Calculated properties

With HSE06@PBE, we obtain for m-hafnium oxide (-3% (100) biaxial strain) a computed bandgap energy of 5.81 eV. Measurements on unstrained HfO2 (monoclinic, P21/c) find a band gap of 5.7 eV.
With DFT-PBEsol, we obtain for cubic cesium silver antimony bromide a computed bandgap energy of 0.63 eV. Experiment gives it a band gap of 1.64 eV (double perovskite, indirect).
With DFT-PBEsol, we obtain for CHf2O6 (#5) a computed bandgap energy of 4.09 eV.
With DFT (LDA), we obtain for MnAl4 (#229) a computed bandgap energy of 0.00 eV.
Calculations on ordered Mg3Sb1.5As0.5 (#166) with DFT-r2SCAN yield a computed bandgap energy of 0.53 eV.
With HSE06@PBE, we obtain for ordered Mg0.5Zn0.5O (#156) a computed bandgap energy of 3.46 eV. Measurements on Mg0.5Zn0.5O (alloy, P63mc) find a band gap of 4.5 eV (film).
Calculations on Ti6GaAs (#187) (ε_biax = +2% in the (0001) plane, all other strains zero) with DFT-PBEsol yield a computed bandgap energy of 0.00 eV.
With DFT-PBE, we obtain for Al4N3F3 (#5) a computed bandgap energy of 2.88 eV.
With rev-vdW-DF2, we obtain for AlNbSb2Cl2 (#10) a computed bandgap energy of 0.00 eV.
Calculations on ordered Sn0.5Ge0.5O2 (#14) (-0.5% (001) biaxial strain) with vdW-DF2 (remark: doubtful: the gap is so narrow that the bands may be crossed or inverted) yield a computed bandgap energy of 0.09 eV.
Calculations on Ga2AlP3 (#119) (-0.75% (001) biaxial strain) with HSE06@PBE yield a computed bandgap energy of 2.20 eV.
With PBE+D3(BJ), we obtain for AgGaSeTe (P3m1) (-2.4% uniaxial strain along [0001]) a computed bandgap energy of 0.00 eV.
With DFT (LDA), we obtain for ordered Ge0.5Sn0.5O (#99) (at 2 gigapascals) a computed bandgap energy of 0.40 eV.
Calculations on a 2D sheet of NiSnO2Cl2 (+1.5% uniaxial strain along the shortest lattice vector) with DFT (LDA) yield a computed bandgap energy of 0.00 eV.
Calculations on RbNaGeF6 (P3m1) with vdW-DF yield a computed bandgap energy of 5.14 eV.
With DFT-HSE06, we obtain for Cs2KHoCl6 (#225) a computed bandgap energy of 5.83 eV.